Calculated properties

formula	symmetry	theory	result	lab value
monoclinic PaSe2Cl	P21/m	optB86b-vdW	atomic volume 25.3 Å^3/atom	-
Ba2GdSbO6	Fm-3m	PBE	ρ 6.87 g/cc; ΔE vs. competing phases -88 meV atom⁻¹; E_coh 5.51 eV/atom	density = 7.054 g/cm³
tetragonal CaAcF5	I41md	r2SCAN	atomic volume 13.8 Å^3/atom	-
tetragonal LiRaTeF	P4/nmm	HSE06	net magnetization 0.00 μB/atom	-
Na3AgCu2O6	C2/m	HSE06	calculated minimum vertical gap between the valence and conduction bands 2.60 eV	-
TiMoAl6	P4/mmm	r2SCAN	ρ 4.19 g/cc; ΔE vs. competing phases -1 meV atom⁻¹; E_coh 4.38 eV/atom; total DOS at the Fermi energy 0.22 per eV per atom	-
hexagonal AuCrS2	P63/mmc	r2SCAN	net magnetization 0.00 μB/atom	-
β-MoSi2	P6222	r2SCAN	ρ 6.33 g/cc; ΔE vs. competing phases 30 meV atom⁻¹; E_coh 5.43 eV/atom	density = 6.29 g/cm³ (C40, hexagonal, X-ray)
trigonal Mo3SeBr7	P3m1	r2SCAN+U+rVV10	net magnetization 0.00 μB/atom	-
hexagonal silver cobaltite	P63/mmc	r2SCAN+U	formation energy per atom -0.94 eV/atom	-
scheelite thorium orthogermanate	-	r2SCAN+rVV10	ρ 8.05 g/cc; ΔE vs. competing phases 1 meV atom⁻¹; E_coh 6.72 eV/atom	density = 7.98 g/cm³ (scheelite (α), directly measured density)
antiperovskite Pr3InN	Pm-3m	r2SCAN+rVV10	atomic volume 25.9 Å^3/atom	volume = 25.14 Å³/atom (diffraction)
trigonal copper germanium selenide	P3	PBE	ρ 5.32 g/cc; ΔE vs. competing phases 74 meV atom⁻¹; E_coh 3.29 eV/atom; total DOS at the Fermi energy 0.55 per eV per atom	Cu2GeSe3 (diamond type): density = 5.65 g/cm³ (calculated from lattice constant)
trigonal RhGe2Se6	P-31m	r2SCAN	ρ 6.05 g/cc; ΔE vs. competing phases 69 meV atom⁻¹; E_coh 3.47 eV/atom; total DOS at the Fermi energy 0.43 per eV per atom	-
1T-zirconium(IV) telluride	-	r2SCAN+rVV10	formation energy per atom -1.06 eV/atom	formation enthalpy = -294.1 kJ/mol (powder, 298.15 K, fluorine combustion calorimetry)
trigonal EuAc3O4S2	P3m1	r2SCAN	calculated band gap Eg 0.18 eV	-